Ti3Ga in Pm-3n by HSE => DOS within ~0.2 eV of EF 0.898 states/eV per atom
HfZrS3Se in Pm, +2% uniaxial strain along [001] by rVV10 => calculated band gap 0.7 eV
CuAgB2S2Se2 in C2 by GGA-PBEsol (remark: without LO-TO splitting) => maximum zone-center phonon frequency (no LO-TO splitting) 642 1/cm
CdZnIn4O8 in F-43m by r²SCAN => lowest zone-center optical phonon frequency (negative if imaginary) 81.30 1/cm, orientation-averaged phonon thermal conductivity at 300 K 10.04 W m⁻¹ K⁻¹, mean phonon thermal conductivity κph at 300 K, excluding phonon-isotope scattering 10.12 W m⁻¹ K⁻¹
BiAlSe3 in R3m by r2SCAN+D3(BJ) => cell volume per atom 25 Å³/atom
TiMoSeTe3 in P3m1 by PBEsol+DMFT => calculated band gap 0.0 eV
MgLaAgAu in R3m by r2SCAN+SOC => cell volume per atom 24 Å³/atom
B4NPAs2 in P-4m2 by HSE => calculated band gap 1.3 eV
CuHfP2 in P4/nmm by MACE-MPA-0 (machine-learned potential) => cell volume per atom 15 Å³/atom
Au2Cu in C2/m by LDA => DOS within ~0.4 eV of EF 0.301 states/eV per atom
post-perovskite magnesium metagermanate by HSE => calculated band gap 4.7 eV; vs experimental value: MgGeO3 (Pbca): optical gap 5.68 eV (polycrystal, 295 K, diffuse reflectance)
V6PtZn in Pm-3 by MS-PBEl => cell volume per atom 14 Å³/atom
Cd3HgZn2Te6 in Cm by optPBE-vdW => cell volume per atom 34 Å³/atom
BaV2PdO8 in P-3 by SevenNet-l3i5 (machine-learned potential) => elastic stiffness c44 28.42 GPa, Poisson's ratio (Hill) 0.190, longitudinal wave speed cL in a polycrystal 3.758 km/s, polycrystalline shear wave velocity 2.324 km/s, θD from elastic constants 306.7 K
titanium diselenide in P2_1/c by GFN1-xTB (tight binding) => calculated minimum direct energy gap 0.295 eV; vs experimental value: TiSe2 (P-3c1): band gap 0.15 eV (film, 1 layer, 10 K, ARPES)
FeAu2Cu in P4/mmm by HSE (remark: without LO-TO splitting) => maximum zone-center phonon frequency (no LO-TO splitting) 202 1/cm
In2NAs in P3m1 by PET-OMat-S (machine-learned potential) => lowest zone-center optical phonon frequency (negative if imaginary) 23.05 1/cm
Ag2AlGaS2Te2 in P1 by evGW@r2SCAN => calculated band gap 2.3 eV
BaCaZn2Cd2 in P-3m1 by r2SCAN+SOC => calculated band gap 0.0 eV
ScTaB4 in Immm by HSE => formation energy per atom -1.0 eV per atom
LuGa3Al2 in P-3m1 by r2SCAN-L => formation energy per atom -0.2 eV per atom
BiTlF6 in R-3 by r²SCAN (remark: doubtful: it relaxed to a cell whose proportions differ from the given one's by over 8%) => lowest zone-center optical phonon frequency (negative if imaginary) 60.91 1/cm, direction-averaged optical dielectric constant 2.899, static refractive index n(0) averaged over directions 1.703
scandium monoselenide in F-43m by r²SCAN => formation energy per atom -1.5 eV per atom
Hg4AsP7 in P1 by HISS (remark: doubtful) => hole effective mass (harmonic mean over directions) 0.470 m₀
CsRbLi2Zn2O4 in C222 by r2SCAN+D3(BJ)-ATM => cell volume per atom 14 Å³/atom
Hg3PbS3Te in Pmn2_1 by r²SCAN => ρ_calc 7.530 g cm⁻³, mean distance to the closest neighbouring atom 2.555 Å, cell parameter a 8.703 Å, lattice constant b 7.533 Å, lattice constant c 6.949 Å, mean Pb-site bond distance (CN = 4) 2.924 Å
Cu2HfP2 in P-3m1, at 2 GPa by HSE12s => cell volume per atom 15 Å³/atom
defect chalcopyrite mercury thiogallate by HSE => calculated band gap 2.7 eV; vs experimental value: band gap 2.84 eV (single crystal, photoelectric measurements)
titanium nitride in P-6m2 by HISS => lowest zone-center optical phonon frequency (negative if imaginary) 477.5 1/cm
CsNa2InCl6 in R3 by B3PW91 => cell volume per atom 30 Å³/atom
Tl2HSBr in P4mm by GGA-PBEsol => formation energy per atom -0.5 eV per atom
AgAuCuSbSe4 in P222 by r²SCAN (remark: without LO-TO splitting) => maximum zone-center phonon frequency (no LO-TO splitting) 174 1/cm